Zn$_{15}$PdTe$_{15}$ (space group No. 31) by r2SCAN → mean atomic volume 28.0 Å3/atom
MgHf$_{2}$N$_{2}$ (space group No. 164) by r2SCAN → mean atomic volume 13.9 Å3/atom
Sr$_{2}$ScO$_{2}$(BO$_{3}$) (space group No. 46) by HSEsol → mean atomic volume 12.4 Å3/atom
HfO2 (space group Pca21), no spin by r2SCAN → mean atomic volume 11.1 Å3/atom; vs experimental value: HfO2 (P21/c): volume 11.53 Å³/atom (diffraction)
KLiO (space group P4/nmm) by r2SCAN → mean atomic volume 12.9 Å3/atom
Mn$_{3}$Pd$_{6}$Bi (space group No. 11) by r2SCAN → mean atomic volume 15.9 Å3/atom
MgW$_{2}$N$_{4}$ (space group No. 166) by r2SCAN+rVV10 → mean atomic volume 10.5 Å3/atom
HfAs$_{2}$O$_{7}$ (hafnium pyroarsenate) (space group No. 19) by r2SCAN → mean atomic volume 16.4 Å3/atom